Ta<sub>4</sub>Os<sub>2</sub>C in Fd-3m / DFT (r2SCAN) / bulk modulus: 292 GPa
MnFe<sub>2</sub>CoAl<sub>4</sub> in P4/mmm / DFT (r2SCAN) / bulk modulus: 128 GPa
Sr<sub>3</sub>Ca<sub>2</sub>Ge in P4<sub>1</sub>32 / DFT (r2SCAN) / bulk modulus: 18 GPa
Al<sub>3</sub>Si<sub>2</sub> in Pmma / DFT-PBEsol / bulk modulus: 84 GPa
CuGa<sub>2</sub>F<sub>7</sub> in C2/c / r²SCAN+D4 / bulk modulus: 33 GPa
Mo<sub>2</sub>AlGe<sub>3</sub> in P4mm / DFT (r2SCAN) / bulk modulus: 175 GPa
RuOsGa₂Al₂ in P4mm / DFT (r2SCAN) / bulk modulus: 194 GPa
Rb4SnO4 in P-43n / DFT (r2SCAN) / bulk modulus: 38 GPa
KTaO<sub>2</sub>F in P3<sub>1</sub>21 / DFT (r2SCAN) / bulk modulus: 148 GPa
Fe<sub>3</sub>N (triiron nitride) in C222<sub>1</sub> / DFT (r2SCAN) / bulk modulus: 170 GPa [measured: Fe3N (P6322): bulk modulus = 154 GPa (powder, synchrotron X-ray diffraction in a diamond anvil cell)]
Hf3Be4C5 in R-3m / DFT (r2SCAN) / bulk modulus: 228 GPa
Pd<sub>3</sub>In<sub>2</sub>S<sub>2</sub> in R-3m / DFT (r2SCAN) / bulk modulus: 78 GPa
V<sub>2</sub>H (divanadium hydride) in P4<sub>2</sub>/mnm / DFT (r2SCAN) / bulk modulus: 201 GPa [measured: VH0.5 (alloy): bulk modulus = 193.5 GPa (298 K, DAC XRD compression)]
GaNbN<sub>2</sub> in P6<sub>3</sub>/mmc / DFT-PBEsol / bulk modulus: 284 GPa
SrIn<sub>2</sub>AsP in Pnma / r²SCAN+rVV10 / bulk modulus: 56 GPa
NaMgCl<sub>3</sub> in Pnma / DFT (r2SCAN) / bulk modulus: 36 GPa
Mn<sub>2</sub>Ru<sub>6</sub>N in P-3m1 / DFT (r2SCAN) / bulk modulus: 262 GPa
YRhSi<sub>2</sub> in Cmcm / r²SCAN+rVV10 / bulk modulus: 136 GPa
ZnSc<sub>8</sub>Hf<sub>6</sub>N<sub>15</sub> in C2/m / DFT-PBEsol / bulk modulus: 237 GPa
Nb<sub>3</sub>W in Fm-3m / DFT (r2SCAN) / bulk modulus: 208 GPa
Ni<sub>3</sub>P (trinickel phosphide) in I-4 / DFT (r2SCAN) / bulk modulus: 221 GPa [measured: bulk modulus = 195 GPa (schreibersite, 298 K, isothermal, third-order Birch-Murnaghan fit, powder and single-crystal data, synchrotron XRD compression)]
MgGeN<sub>2</sub> (magnesium germanium nitride) in Pca2<sub>1</sub> / r²SCAN+rVV10 / bulk modulus: 166 GPa
Ca<sub>2</sub>Pd<sub>6</sub>H in Fm-3m / DFT (r2SCAN) / bulk modulus: 116 GPa
Y<sub>3</sub>O<sub>2</sub>Cl in P6<sub>3</sub>/mmc / DFT (r2SCAN) / bulk modulus: 83 GPa
Ni<sub>2</sub>GaO<sub>4</sub> in Pmma / DFT (r2SCAN) / bulk modulus: 208 GPa
Ni<sub>3</sub>InGa<sub>2</sub> in P-3m1 / DFT (r2SCAN) / bulk modulus: 142 GPa
ordered Sn<sub>0.75</sub>Ge<sub>0.25</sub> in Pmn2<sub>1</sub> / DFT-PBEsol / bulk modulus: 46 GPa
In3AsTe2 in P-3m1 / r²SCAN+rVV10 / bulk modulus: 58 GPa
(H<sub>3</sub>O)NO<sub>3</sub> (hydronium nitrate) in R3c / r²SCAN+rVV10 / bulk modulus: 18 GPa
W<sub>2</sub>O<sub>5</sub> (ditungsten pentoxide) in Pba2 / r²SCAN+U / bulk modulus: 191 GPa
LiAlW2Si3N8 in P21/m / DFT (r2SCAN) / bulk modulus: 123 GPa
LiIn<sub>3</sub>GaP<sub>3</sub>TeS in P2 / r²SCAN+rVV10 / bulk modulus: 55 GPa